Simulation summary

With PBEsol, we obtain for K2PdO2 [Immm] a B0 of 57 GPa.
When Mn2B (I4/mcm) is measured, the volume is 9.29 Å³/atom (diffraction). With PBEsol, we obtain for Mn2B [I4/mcm] a volume of 8.5 Å^3/atom.
With PBEsol, we obtain for SiMo4Ge7 [Pm] (+1.5% biaxial strain parallel to (001)) a volume of 15.6 Å^3/atom.
With PBE+U, we obtain for V2MnCoBi2 [R3m] an orientationally averaged effective hole mass (harmonic average) of 1.023 mₑ.
Calculations on TiGeSiO6 [P2] with PBEsol yield a CBM effective mass of 2.84 mₑ.
Calculations on Ru2AsO [Pmm2] with LDA yield a lowest optical-branch frequency at the BZ center (negative for an imaginary mode) of -135.1 cm^-1.
In experiments on LiCl (NaCl structure, Fm-3m), the band gap is 9.4 eV. Calculations on LiCl [I4/mmm] with B3LYP yield a calculated minimum direct energy gap of 7.583 eV.
Calculations on PtTl4 [Im-3m] with LDA yield an electronic DOS in a window of about ±0.2 eV centered on the Fermi energy of 0.557 states/eV per atom.
With r2SCAN, we obtain for Ga3PAs2 [Imm2] a unit-cell parameter a of 3.955 Å, a cell parameter along the b axis of 11.86 Å, a lattice parameter c of 5.592 Å, a crystallographic density Dx of 4.937 g cm⁻³ and an average nearest-neighbor distance ⟨dNN⟩ of 2.393 Å.
Calculations on TaSiCSn [P3m1] with rev-vdW-DF2 yield a crystallographic density Dx of 8.509 g cm⁻³, an average nearest-neighbor distance ⟨dNN⟩ of 2.271 Å, a unit-cell parameter a of 3.144 Å, a lattice parameter c of 23.23 Å and an average distance from the Ta site to its first coordination shell of 3.007 Å.
Calculations on Al3P2As [Imm2] with PBE yield a calculated bandgap of 1.57 eV.
With PBE, we obtain for Mn2SSe [P-6m2] (+1% [1-100] uniaxial strain) a mean Fermi velocity ⟨vF⟩ of 2.920 10⁵ m/s and a highest spin magnetic moment among all atomic sites of 3.593 μ_B.
Calculations on Mg2ScTa [Pmm2] (+2.4% biaxial strain parallel to (001)) with PBEsol yield a volume of 20.7 Å^3/atom.
Calculations on AlIn2GaN2As2 [P2] (-1.6% [010] uniaxial strain) with PBE (remark: doubtful) yield an electronic DOS in a window of about ±0.2 eV centered on the Fermi energy of 0.130 states/eV per atom.
With HSE06, we obtain for ZrS2 [Pca21] a calculated minimum direct energy gap of 1.997 eV.
Calculations on TiSn3S6Se2 [Cm] (-1.2% biaxial strain parallel to (001)) with PBEsol yield a volume of 22.7 Å^3/atom.
With MACE-MPA-0 (machine-learned potential), we obtain for VSSe [P-3m1] (remark: doubtful: it includes the strain energy of another functional's geometry) a formation enthalpy of -0.75 eV/atom.
When BaSnO3 (Pm-3m) is measured, the volume is 13.87 Å³/atom (diffraction). Calculations on cubic BaSnO3 with LDA (remark: doubtful: the pseudopotential, basis or grid may have caused an error) yield a volume of 13.8 Å^3/atom.
Calculations on NiCu2Al [R3m] with MACE-MPA-0 (machine-learned potential) yield a formation enthalpy of -0.11 eV/atom.
Calculations on Cd3Se2Te [P3m1] (+3.6% shear strain between [1-100] and [11-20]) with PBE0 (remark: doubtful: the step to a band edge, which was taken from another method's bands, may not hold here) yield a calculated bandgap of 1.19 eV.
With SevenNet-0 (machine-learned potential), we obtain for Cd2ZnS2Se [P3m1] (+1.5% biaxial strain parallel to (0001)) an E_strain of 2.824 meV per atom and an average of the two in-plane principal stresses (tension taken as positive) of 1.173 GPa.
Calculations on KCs3BrICl2 [P4/mmm] with LDA yield a volume of 40.3 Å^3/atom.
Calculations on Ga4Al4P7Sb [Pm] with HSE06@PBE yield a calculated minimum direct energy gap of 1.212 eV.
With RPBE, we obtain for HfNbV2O8 [C2/m] (+2.4% biaxial strain parallel to (100)) a highest spin magnetic moment among all atomic sites of 1.478 μ_B.
With PBE, we obtain for WNb [Pm-3m] (remark: without LO-TO splitting) an ω_max(Γ) of 228 cm^-1.
With PBEsol, we obtain for Au3In [P-3m1] a unit-cell parameter a of 3.118 Å, a lattice parameter c of 8.775 Å, a crystallographic density Dx of 15.86 g cm⁻³, an average nearest-neighbor distance ⟨dNN⟩ of 2.829 Å and a shortest Au–X distance (X any atom) of 2.820 Å.
With PBEsol, we obtain for ScTaO4 [Pc] (+2% biaxial strain parallel to (010)) a calculated bandgap of 2.87 eV.
Experimentally, MgO (Fm-3m) has a volume of 9.33 Å³/atom (298 K, diffraction). With optB88-vdW, we obtain for rock salt MgO a volume of 9.7 Å^3/atom.
In experiments on Bi2Te1.5S1.5 (alloy, R-3m), the band gap is 0.2 eV (ARPES at 10-80 K). Calculations on Bi4S3Te3 [R3m] with HSE06 yield a calculated bandgap of 0.54 eV.
With LDA, we obtain for Co3Cu3Sn2 [R-3m] (remark: doubtful: it includes the strain energy of another functional's geometry) a formation enthalpy of 0.13 eV/atom.
With PBEsol, we obtain for VPtSi [F-43m] a formation enthalpy of -0.45 eV/atom.
Calculations on Cd5S4Se [R3m] (at 2 GPa) with MACE-MPA-0 (machine-learned potential) yield a volume of 26.0 Å^3/atom.